Computed values

In experiments on Pr2O3 (P321), the volume is 15.40 Å³/atom (diffraction). According to DFT (PBEsol), praseodymium(III) oxide (Pr2O3) (P-3m1) has a volume per atom of 14 A^3/atom. At the DFT (PBE) level, rock-salt scandium antimonide shows an electronic DOS in a window of about ±0.2 eV centered on the Fermi energy of 0.182 states/eV per atom, an average electron speed at the Fermi level of 6.532 10⁵ m/s, an arithmetic mean of the Voigt and Reuss shear moduli of 36.19 GPa, a VRH-averaged elastic modulus E of 91.96 GPa, a stiffness matrix element C11 of 153.8 GPa and a stiffness matrix element C12 of 23.35 GPa. Experiment gives unstrained InN (wurtzite, P63mc) a = 3.545, c = 5.703 Å and a density of 6810 kg/m³ (300 K). At the DFT (PBE) level, indium nitride (InN) (uniaxial [0001] strain of +3%) shows a cell length a of 3.557 Å, a cell parameter along the c axis of 5.965 Å, a crystal density of 6.546 g cm⁻³, a nearest-neighbor distance averaged over all atoms of 2.191 Å, a shortest In nearest-neighbour distance of 2.191 Å and a longest center-to-vertex distance in the In coordination polyhedron of 2.219 Å. At the PET-OMat-S (machine-learned potential) level, Cs2PbGeI6 (Fm-3m) (under biaxial strain of +2% in the (001) plane) shows a strain energy per atom of 4.586 meV atom⁻¹ and a mean in-plane normal stress in the tension-positive convention of 0.729 GPa.